DFT results

Compound	Space group	System	Functional	Remark	Result	experiment
PbZrO2Se	P4/mmm	under 6 GPa	DFT-PBEsol	-	lattice constant a 4.091 Å; lattice constant c 5.274 Å; density 7.704 g/cm³; mean distance to the nearest neighbour 2.333 Å; shortest distance from Pb to its first shell of neighbours 2.892 Å; longest distance from Pb to its first shell of neighbours 2.892 Å	-
MgGeN2	R3m	-1.6% biaxial strain in the (0001) plane	DFT-PBEsol	-	lattice constant a 3.148 Å; lattice constant c 16.30 Å; density 4.448 g/cm³; mean distance to the nearest neighbour 1.864 Å; shortest distance from Mg to its first shell of neighbours 1.975 Å; longest distance from Mg to its first shell of neighbours 2.140 Å	unstrained MgGeN2 (Pna21): density = 4.41 g/cm³ (X-ray density, X-ray powder diffraction)
SnGeSiN4	Cm	+1% (001) biaxial strain	DFT-PBEsol	-	lattice constant a 10.30 Å; lattice constant b 5.998 Å; lattice constant c 5.909 Å; density 6.153 g/cm³; mean distance to the nearest neighbour 1.913 Å; shortest distance from N to its first shell of neighbours 1.777 Å	-
CsFeZrO4	Imm2	-	PBE+U	-	lattice constant a 6.195 Å; lattice constant b 9.445 Å; lattice constant c 10.65 Å	-
CuGaS2	R-3m	-1.5% (0001) biaxial strain	DFT-r2SCAN	-	lattice constant a 3.474 Å; lattice constant c 17.60 Å; density 5.347 g/cm³; mean distance to the nearest neighbour 2.478 Å; shortest distance from Ga to its first shell of neighbours 2.471 Å; longest distance from Ga to its first shell of neighbours 2.471 Å	unstrained CuGaS2 (gallite, I-42d): density = 4.35 g/cm³ (calculated from X-ray cell)
GeSi2N4	Pm	+0.8% [100] uniaxial strain	DFT-PBEsol	-	lattice constant a 7.825 Å; lattice constant b 2.964 Å; lattice constant c 7.759 Å; density 3.942 g/cm³; mean distance to the nearest neighbour 1.756 Å; shortest distance from N to its first shell of neighbours 1.722 Å	-
Ag2CuSn	P3m1	-	DFT-PBE	-	lattice constant a 3.110 Å; lattice constant c 8.929 Å; density 8.837 g/cm³; mean distance to the nearest neighbour 2.773 Å	-
HfTi2ZrN4	P3m1	under 4.5 GPa	DFT-PBE	-	lattice constant a 3.049 Å; lattice constant c 10.55 Å; density 8.239 g/cm³; mean distance to the nearest neighbour 2.188 Å; mean distance from the Zr site to its 6 nearest neighbours 2.249 Å	-
CdGe2SiS5	Cm	-	DFT-PBE	-	lattice constant a 11.71 Å; lattice constant b 5.346 Å; lattice constant c 8.255 Å; density 3.961 g/cm³; mean distance to the nearest neighbour 2.394 Å; β of the conventional cell 133.7 °	-
W3Mo3B2P2	Amm2	+1% (001) biaxial strain	DFT-PBEsol	-	lattice constant a 3.102 Å; lattice constant b 9.858 Å; lattice constant c 8.374 Å; density 11.97 g/cm³; mean distance to the nearest neighbour 2.250 Å; shortest distance from W to its first shell of neighbours 2.310 Å	-
Y4MgZnSe8	F-43m	under 0.5 GPa	DFT-PBE	-	lattice constant a 11.57 Å; density 4.617 g/cm³; mean distance to the nearest neighbour 2.644 Å	-
Fe2Co	R32	-1.5% (0001) biaxial strain	DFT-PBEsol	-	lattice constant a 4.135 Å; lattice constant c 11.65 Å; density 9.852 g/cm³; mean distance to the nearest neighbour 2.381 Å; shortest distance from Fe to its first shell of neighbours 2.381 Å; longest distance from Fe to its first shell of neighbours 2.390 Å	-
CeSi	Pnma	-1% [010] uniaxial strain	DFT-PBE	-	lattice constant a 8.219 Å; lattice constant b 3.850 Å; lattice constant c 5.856 Å; density 6.030 g/cm³; mean distance to the nearest neighbour 2.746 Å; shortest distance from Ce to its first shell of neighbours 3.030 Å	CeSi (Pnma): a = 8.3, b = 3.955, c = 5.952 Å (diffraction, on the paper's own axes); unstrained CeSi (Pnma): density = 5.694 g/cm³ (X-ray)
TaO2F	P4/mmm	-3.6% [001] uniaxial strain	DFT-PBE	-	lattice constant a 3.893 Å; lattice constant c 3.961 Å; density 6.416 g/cm³; mean distance to the nearest neighbour 1.955 Å; shortest distance from F to its first shell of neighbours 1.980 Å; longest distance from F to its first shell of neighbours 1.980 Å	-
W2Mo2S5Te3	Cm	-	PBE+D3(BJ)	-	lattice constant a 15.86 Å; lattice constant b 3.284 Å; lattice constant c 11.24 Å; density 7.335 g/cm³; mean distance to the nearest neighbour 2.478 Å; β of the conventional cell 121.5 °	-
K2ClBr	R-3m	-2% (0001) biaxial strain	DFT-PBEsol	-	lattice constant a 4.413 Å; lattice constant c 22.60 Å; density 2.529 g/cm³; mean distance to the nearest neighbour 3.143 Å; shortest distance from K to its first shell of neighbours 3.117 Å; longest distance from K to its first shell of neighbours 3.222 Å	-
Sn3Si7	R3m	-2.4% (0001) biaxial strain	DFT-r2SCAN	-	lattice constant a 3.991 Å; lattice constant c 50.81 Å; density 3.929 g/cm³; mean distance to the nearest neighbour 2.426 Å; shortest distance from Sn to its first shell of neighbours 2.512 Å; longest distance from Sn to its first shell of neighbours 2.604 Å	-
BaSrHf2O6	P4/mmm	+1.6% (110) biaxial strain	DFT-PBEsol	-	lattice constant a 4.136 Å; lattice constant c 8.381 Å; density 7.853 g/cm³; mean distance to the nearest neighbour 2.237 Å; shortest distance from O to its first shell of neighbours 2.065 Å; longest distance from O to its first shell of neighbours 2.126 Å	-
InSbNi2O6	R3	-	PBE+U	-	lattice constant a 5.286 Å; lattice constant c 14.21 Å	a = 5.217, c = 14.017 Å (trigonal corundum-related Ni3TeO6 type, 295 K, hexagonal setting, X-ray powder diffraction)
WMo3S6Te2	Imm2	-	r2SCAN+D3(BJ)	-	lattice constant a 3.250 Å; lattice constant b 26.40 Å; lattice constant c 5.597 Å; density 6.358 g/cm³; mean distance to the nearest neighbour 2.452 Å; shortest distance from Te to its first shell of neighbours 2.697 Å	-
Cs2In2Br3F3	R3m	-	DFT (LDA)	-	lattice constant a 7.211 Å; lattice constant c 17.25 Å; density 5.080 g/cm³; mean distance to the nearest neighbour 2.524 Å; shortest distance from In to its first shell of neighbours 2.076 Å; longest distance from In to its first shell of neighbours 2.560 Å	-
Nb5C2N3	R-3m	under 8 GPa	DFT-PBEsol	-	lattice constant a 3.089 Å; lattice constant c 38.04 Å; density 8.408 g/cm³; mean distance to the nearest neighbour 2.173 Å; shortest distance from C to its first shell of neighbours 2.159 Å; longest distance from C to its first shell of neighbours 2.161 Å	-
Mg2SnSiO6	R3	-	DFT-PBE	-	lattice constant a 5.086 Å; lattice constant c 13.78 Å; density 4.702 g/cm³; mean distance to the nearest neighbour 1.898 Å	-
TiWRu2	P4/mmm	-1.5% (001) biaxial strain	DFT-PBEsol	-	lattice constant a 2.913 Å; lattice constant c 6.666 Å; density 12.74 g/cm³; mean distance to the nearest neighbour 2.615 Å; shortest distance from W to its first shell of neighbours 2.723 Å; longest distance from W to its first shell of neighbours 3.333 Å	-
2H-Si	-	+2.4% [1-100] uniaxial strain	DFT-PBEsol	-	lattice constant a 3.890 Å; lattice constant c 6.305 Å; density 2.292 g/cm³; mean distance to the nearest neighbour 2.357 Å; shortest distance from Si to its first shell of neighbours 2.357 Å; longest distance from Si to its first shell of neighbours 2.377 Å	unstrained Si (Fd-3m): density = 2.3 g/cm³ (298 K, rounded value); unstrained Si (δ, hP4, P63/mmc): a = 3.8, c = 6.28 Å (metastable, decompressed from β-Si)
Sr3NbRu2O9	Cmmm	+1% (001) biaxial strain	DFT-PBE	-	lattice constant a 5.704 Å; lattice constant b 17.14 Å; lattice constant c 3.979 Å; density 5.994 g/cm³; mean distance to the nearest neighbour 2.147 Å; shortest distance from O to its first shell of neighbours 1.986 Å	-
NiO	Fm-3m	-	DFT-PBE	doubtful	lattice constant a 4.161 Å; density 6.887 g/cm³; mean distance to the nearest neighbour 2.080 Å; shortest distance from O to its first shell of neighbours 2.080 Å; longest distance from O to its first shell of neighbours 2.080 Å	a = 4.168 Å (NaCl type, defective or distorted structure), density = 6793 kg/m³, or 6.793 g/cm³ (NaCl type)
WPtS4	C2/m	at 3 GPa	PBE+D3(BJ)	-	lattice constant a 23.46 Å; lattice constant b 3.344 Å; lattice constant c 5.646 Å; density 7.812 g/cm³; mean distance to the nearest neighbour 2.360 Å	-
Ga3AlAs4	P3m1	+2.4% [0001] uniaxial strain	DFT-r2SCAN	-	lattice constant a 3.983 Å; lattice constant c 13.49 Å; density 4.801 g/cm³; mean distance to the nearest neighbour 2.459 Å; shortest distance from Al to its first shell of neighbours 2.456 Å; longest distance from Al to its first shell of neighbours 2.507 Å	-
CoPtAl2	P4/mmm	+1% (001) biaxial strain	DFT-PBE	-	lattice constant a 3.032 Å; lattice constant c 5.829 Å; density 9.543 g/cm³; mean distance to the nearest neighbour 2.561 Å; shortest distance from Co to its first shell of neighbours 2.528 Å; longest distance from Co to its first shell of neighbours 2.528 Å	-
B2 NiAl	-	+0.8% (111) biaxial strain	DFT-PBEsol	-	lattice constant a 2.874 Å; density 5.992 g/cm³; mean distance to the nearest neighbour 2.470 Å; shortest distance from Al to its first shell of neighbours 2.470 Å; longest distance from Al to its first shell of neighbours 2.496 Å; strain normal to the (111) plane -0.392 %	unstrained NiAl (Pm-3m): a = 2.88 Å, density = 5.86 g/cm³
HgZnCl4	-	sheet, +0.75% in-plane uniaxial strain perpendicular to the shortest lattice vector	DFT-PBE	-	lattice constant a 3.797 Å; lattice constant b 6.600 Å; mean distance to the nearest neighbour 2.521 Å; height between the outermost atoms 2.885 Å; shortest distance from Zn to its first shell of neighbours 2.446 Å; longest distance from Zn to its first shell of neighbours 2.559 Å	-